Calculated properties

Within DFT (PBE), the (11-20) AlInCu<sub>2</sub>O<sub>4</sub> surface (P-3m1, #164) (6.2 Å thick) is found to have a surface energy σ of 0.57 J/m².
A free-standing 2D crystal of rhombohedral GeSe (2-layer) was studied in DFT (PBEsol) (remark: doubtful), where its ionisation energy equals 5.52 eV. Experiment gives GeSe (orthorhombic (GeS-type, Pnma)) an ionisation energy of 5.47 eV (photoemission).
Within PBE+D3(BJ), a neutral Li interstitial defect in Ga<sub>3</sub>InSe<sub>2</sub>S<sub>2</sub> (P3m1, #156) (32-atom simulation cell) is found to have a maximum atomic displacement in the host lattice of 0.262 Å.
Within DFT (PBEsol), Zn4ZrP2As2 (P4/mmm) is found to have an elastic tensor component C<sub>33</sub> of 173.3 GPa and an elastic tensor component C<sub>44</sub> of 24.62 GPa.
Neutral Si on the Ge site in Mg<sub>2</sub>GeSiN<sub>4</sub> (Pc, #7) (32-atom host supercell, chemical potentials taken from the elemental phases) was studied in SevenNet-0 (machine-learned potential), where its energy of formation equals -2.29 eV.
Within DFT (PBEsol), the (010) Ti<sub>2</sub>N<sub>2</sub>O surface (Cmc2<sub>1</sub>, #36) (9.0 Å thick) is found to have a CBM depth below vacuum of 2.65 eV.
Within vdW-DF-C09, β-ZrNCl is found to have a cell volume per atom of 17.0 Å³ per atom. In the lab, it shows a volume of 17.29 Å³/atom (diffraction).
Within DFT-LDA, SbI<sub>3</sub>Cl<sub>8</sub> (P-1, #2) (remark: doubtful: it includes the strain energy of another functional's geometry) is found to have an E<sub>form</sub> of -0.71 eV per atom.
Within DFT (PBE), SiSb<sub>2</sub>O<sub>7</sub> (P6<sub>3</sub>/m, #176) is found to have a cell volume per atom of 15.2 Å³ per atom.
A free-standing 2D crystal of SnSSe (C2/m, #12) (1 ML) was studied in LDA+SOC, where its CBM depth below vacuum equals 5.62 eV.
the (11-20) AlGaLa<sub>2</sub>O<sub>6</sub> surface (R-3, #148) (10.8 Å thick) was studied in DFT-LDA, where its ionisation energy equals 6.56 eV.
Within DFT (PBE), Se substituting for N (next to 1 Al and 5 Sc) in AlSc2N3 (I4/mmm) (16.7% Se) is found to have an average distance from the dopant site to its 6 nearest neighbors of 2.753 Å and a relative change in mean atomic volume of 33.91 %.
A Ni atom occupying a Li lattice site in LiH (Fm-3m, #225) (12.5% Ni doping) was studied in DFT (PBE) (remark: doubtful: the moment doesn't fit the electron count, so bands are partly filled on this k-mesh), where its net spin magnetisation per cell equals 0.632 μ_B and its maximum atom-resolved spin moment equals 0.421 μ_B.
the (110) TeSe surface (P4/mmm, #123) (8.6 Å thick) was studied in optB88-vdW (remark: doubtful), where its N(E) within ~0.2 eV of E<sub>F</sub> equals 0.670 states/eV per atom.
Within DFT-LDA, the (010) surface of Cs2ZrPAs (Immm) (10.7 Å film) is found to have a N(E) within ~0.2 eV of E<sub>F</sub> of 0.890 states/eV per atom.
Within r2SCAN meta-GGA, the (001) Ni<sub>3</sub>Pd<sub>2</sub> surface (C2/m, #12) (10.9 Å thick) is found to have a N(E) within ~0.2 eV of E<sub>F</sub> of 1.056 states/eV per atom, an electron spin polarization in an energy window around E<sub>F</sub> of -72.93 % and a maximum atom-resolved spin moment of 0.986 μ_B.
The (010) surface of YInB2N4 (Cm) (4.3 Å film) was studied in DFT (PBE), where its average nearest-neighbor distance equals 1.623 Å, its distance between the top and bottom atomic planes of the slab equals 3.625 Å and its shortest interatomic distance equals 1.302 Å.
Within DFT (PBEsol), a neutral vacancy on the F sublattice (site 4 of 4) in CsAs<sub>4</sub>F<sub>13</sub> (I-4, #82) (36-atom simulation cell) is found to have an average outward breathing displacement of the defect's nearest neighbours of -0.346 Å and a maximum atomic displacement in the host lattice of 0.378 Å.
Within DFT (PBE), NbYO<sub>4</sub> (P2<sub>1</sub>, #4) is found to have an average bond length from Nb to its 7 closest atoms of 2.090 Å.
A neutral P-on-Sb antisite in Al4PAs2Sb (Pmm2) (32-atom cell, from the pure elements) was studied in r2SCAN meta-GGA (remark: doubtful: it includes the strain energy of another functional's geometry), where its energy of formation equals -1.01 eV.
anatase IrO<sub>2</sub> was studied in DFT (PBEsol), where its a equals 3.880 Å, its c-axis length equals 9.604 Å, its theoretical density equals 10.30 g/cm³, its average nearest-neighbor distance equals 1.977 Å and its shortest interatomic distance equals 1.977 Å. Measurements on IrO2 (P42/mnm) find a density of 11.7 g/cm³.
orthorhombic PdSe<sub>2</sub> was studied in optB88-vdW, where its N(E) within ~0.4 eV of E<sub>F</sub> equals 0.585 states/eV per atom.
Neutral Sb on the Li site in LiSbBr<sub>4</sub> (R-3m, #166) (24-atom host supercell, chemical potentials taken from the elemental phases) was studied in PBEsol+D3(BJ) (remark: doubtful: it includes the strain energy of another functional's geometry), where its energy of formation equals 0.49 eV.
WMoN2 (P3m1) was studied in DFT (PBEsol), where its cell volume per atom equals 11.6 Å³ per atom.